Computed values

SrCa4P8 (space group C2/m)
functional: r2SCAN
calculated band-gap energy: 1.41 eV

RaDyAgTe3 (space group Cmcm)
functional: r2SCAN+rVV10
remark: 4f levels left out
calculated band-gap energy: 1.05 eV

RbPbIBr2 (space group P4/mbm)
functional: r2SCAN+rVV10
calculated band-gap energy: 1.88 eV

SrAl2Te4 (space group I422)
functional: HSE06
calculated band-gap energy: 2.15 eV

BaSnBr6 (space group C2/m)
functional: HSE06
calculated band-gap energy: 1.80 eV

Cu2InGaTe4 (space group I-4)
functional: HSE06
calculated band-gap energy: 1.22 eV
experiment: Cu2InGaTe4 (alloy, I-42d): band gap 1.27 eV (film, optical absorption)

AgNb6Se8 (space group P-3)
functional: r2SCAN
calculated band-gap energy: 0.00 eV

C12H9Cl2N5OZn2 (space group C2/c)
functional: r2SCAN+rVV10
calculated band-gap energy: 3.39 eV

C14H24F4N4Ti (space group P-1)
functional: r2SCAN+rVV10
calculated band-gap energy: 2.56 eV

La3NiSn (space group P63/mmc)
functional: r2SCAN
calculated band-gap energy: 0.00 eV

C14H8S2 (space group P21/c)
functional: HSE06
calculated band-gap energy: 3.37 eV
experiment: optical gap 3.25 eV (powder, absorption edge in diffuse reflectance)

TaOBr3 (space group C2/m)
functional: HSE06
calculated band-gap energy: 3.38 eV

CsRbBi (space group R3m)
functional: HSE06
calculated band-gap energy: 0.42 eV

Na2Cu2NpS4 (space group C2/m)
functional: HSE06
calculated band-gap energy: 1.40 eV

EuZnH4 (space group Pnma)
functional: HSE06
calculated band-gap energy: 1.86 eV

FeTeSe (space group Pmn21)
functional: HSE06
calculated band-gap energy: 0.00 eV

Tl2ZrF6 (space group P42/mnm)
functional: HSE06
calculated band-gap energy: 5.83 eV

RbCoScS3 (space group P21/m)
functional: HSE06
calculated band-gap energy: 2.23 eV

Ba3SnCl8 (space group I4/mmm)
functional: HSE06
calculated band-gap energy: 4.76 eV

Au2GaTa2Se4 (space group P3m1)
functional: HSE06
calculated band-gap energy: 0.00 eV

C8H20N2NiO6 (space group P21/c)
functional: HSE06
calculated band-gap energy: 5.30 eV

Nb(AsF6)F4 (space group P-1)
functional: HSE06
calculated band-gap energy: 7.02 eV

CsTaMoO6 (space group Imma)
functional: HSE06
calculated band-gap energy: 3.46 eV

HgGa2SeS3 (space group P1)
functional: HSE06
calculated band-gap energy: 2.38 eV